## rhombohedral RbK2CoF6 in R-3m, non-spin-polarized
r2SCAN+U results
calculated Eg^dir: 3.87 eV

## monoclinic Sr2PbO3 in C2
DFT-HSE06 results
calculated Eg^dir: 3.41 eV

## monoclinic Hg2P3Cl in C2/c
r2SCAN+rVV10 results
calculated Eg^dir: 1.90 eV

## ZnTe (zinc telluride)
DFT-HSE06 results
calculated Eg^dir: 2.32 eV
calculated SOC-corrected band gap: 2.01 eV
measured: band gap 2.2 eV (cubic, 298 K), band gap 2.39 eV (2 K)

## rhombohedral MgGeTe2 in R-3m
DFT-HSE06 results
calculated Eg^dir: 1.75 eV

## defect chalcopyrite CdAl2Se4 in I-4
DFT-HSE06 results
calculated Eg^dir: 3.09 eV
measured: band gap 3.08 eV (13 K, optical energy gap)

## SiAs in P63/mmc
DFT-HSE06 results
calculated Eg^dir: 2.23 eV
measured: SiAs (C2/m): band gap 1.45 eV (powder, diffuse reflectance)

## triclinic Ca2BeSi3N6 in P1
DFT-HSE06 results
calculated Eg^dir: 4.59 eV

## NaCl-type barium oxide
DFT-HSE06 results
calculated Eg^dir: 3.30 eV
mass density: 6.02 g cm⁻³
energy relative to competing phases: -498 meV per atom
measured: smallest direct gap 3.98 eV (NaCl type, single crystal, 2 K, direct gap at X point), density 5.992 g/cm³

## cubic LiAg2AlF6 in Fm-3m
DFT-HSE06 results
calculated Eg^dir: 4.85 eV

## monoclinic Cs3RhClF5 in C2/m
DFT-HSE06 results
calculated Eg^dir: 4.24 eV

## monoclinic Si2N2ICl in P21
DFT-HSE06 results
calculated Eg^dir: 5.13 eV

## tetragonal LiBe2AlTe4 in I-4
DFT-HSE06 results
calculated Eg^dir: 2.70 eV

## monoclinic RbB2F7 in Cm
DFT-HSE06 results
calculated Eg^dir: 10.20 eV

## Na4O(O2) in C2/m
DFT-HSE06 results
calculated Eg^dir: 3.98 eV

## rhombohedral KSnI3 (potassium tin iodide) in R3c
DFT-HSE06 results
calculated Eg^dir: 1.45 eV

## rhombohedral KGeCl3 (potassium germanium chloride) in R-3
DFT-HSE06 results
calculated Eg^dir: 4.61 eV

## monoclinic K2Na3(CN2)2(N3) in C2/m
DFT-r2SCAN results
calculated Eg^dir: 3.40 eV

## rhombohedral YCd2SbO6 in R3
DFT-HSE06 results
calculated Eg^dir: 3.43 eV
mass density: 6.62 g cm⁻³
energy relative to competing phases: 22 meV per atom

## tetragonal KNa2BN2 in I4/mmm
DFT-HSE06 results
calculated Eg^dir: 3.46 eV
mass density: 2.25 g cm⁻³
energy relative to competing phases: -16 meV per atom

## orthorhombic Ca2SnS4 in Ama2
r2SCAN+rVV10 results
calculated Eg^dir: 3.10 eV

## orthorhombic SiSe2 (silicon diselenide) in Pna21
DFT-HSE06 results
calculated Eg^dir: 3.16 eV

## wurtzite InP in P63mc
DFT-HSE06 results
calculated Eg^dir: 1.35 eV
measured: InP (P63mc): band gap 1.42 eV (nanostructure, 300 K, photoluminescence)

## rhombohedral Si5O(PO4)6 (silicon oxide phosphate) in R-3
DFT-HSE06 results
calculated Eg^dir: 7.85 eV